{"compound": "cubic NaClO3", "method": "r2SCANh", "bulk modulus [GPa]": 31, "experiment": "bulk modulus = 25.6 GPa (298 K, adiabatic)"}
{"compound": "tetragonal Pb2CsBr5", "method": "BEEF-vdW", "bulk modulus [GPa]": 12, "experiment": "bulk modulus = 11.5 GPa (tetragonal layered, high-pressure diffraction)"}
{"compound": "fluorite-type PbF2", "method": "revPBE+D3", "bulk modulus [GPa]": 64, "experiment": "bulk modulus = 63 GPa (at 296 K, from adiabatic elastic data)"}
{"compound": "fluorite CdF2", "space_group": "Fm-3m", "method": "DFT-LDA", "bulk modulus [GPa]": 127, "experiment": "bulk modulus = 105.4 GPa (fluorite, 295 K, adiabatic, ultrasonic pulse)"}
{"compound": "hexagonal close-packed Zn", "method": "MS2", "bulk modulus [GPa]": 87, "experiment": "bulk modulus = 59.8 GPa (hcp, isothermal)"}
{"compound": "Mo2N", "space_group": "I41/amd", "method": "AM05", "bulk modulus [GPa]": 322, "experiment": "Mo2N (phase not stated): bulk modulus = 301 GPa"}
{"compound": "chalcopyrite CdSnAs2", "space_group": "I-42d", "method": "DFT-LDA", "bulk modulus [GPa]": 59}
{"compound": "K", "space_group": "Im-3m", "method": "DFT-LDA", "bulk modulus [GPa]": 5, "experiment": "bulk modulus = 3.1 GPa (293 K)"}